formula  space group  system  method  remark  result  experiment
trigonal Al2InBN4  P3m1  -  PBE  -  computed smallest direct gap 1.106 eV  -
orthorhombic ordered Sr0.5Ca0.5ZrO3  Imm2  -  GW (G0W0@PBE)  -  computed smallest direct gap 5.368 eV  -
monoclinic InSc6YN8  C2/m  uniaxial strain ∥ [001]: +2.4%  HSEsol  -  computed smallest direct gap 1.345 eV  -
rhombohedral CdI2  R-3m  -  HSE03  -  computed smallest direct gap 2.891 eV  CdI2 (P63mc): smallest direct gap = 3.8 eV (at an unstated temperature, by optical reflectivity, on a single crystal)
rutile NiF2  P42/mnm  -  B3LYP  -  computed smallest direct gap 5.618 eV; largest spin moment on one atom 1.755 μB  band gap = 9.0 eV, ordered moment = 1.96 μB (rutile with small orthorhombic distortion below TN, single crystal, for Ni, 10 K, high-energy nonresonant magnetic x-ray diffraction)
coesite (SiO2)  -  -  HSE06@PBE  -  computed smallest direct gap 7.893 eV  SiO2 (P42/mnm): optical gap = 8.75 eV (single crystal, 290 K, optical absorption threshold)
ZrS2  Fm-3m  -  r²SCAN  doubtful: the gap is so narrow that the bands may be crossed or inverted  computed smallest direct gap 0.221 eV  -
tetragonal AuAgF4  I4/mcm  in the NaAuF4 lattice  MS2  -  computed smallest direct gap 1.142 eV  -
BaSrHf2O6  Imm2  -  HSE06  -  computed smallest direct gap 5.551 eV  -
InGaAl2P4  Pm  +0.75% uniaxial strain along [010]  HSE06@PBE  -  computed smallest direct gap 2.215 eV  -
cubic SnTiBa2O6  Fm-3m  (001) biaxial strain, ε = -2.4%  WC  -  computed smallest direct gap 3.216 eV  -
InAlN2  P-4m2  -  PBE+D3(BJ)  -  computed smallest direct gap 1.134 eV  Al0.5In0.5N (alloy, wurtzite, P63mc): optical gap = 2.56 eV (film, sputtered on sapphire, degenerate n-type 10^20-10^21 cm-3, Burstein-Moss shifted)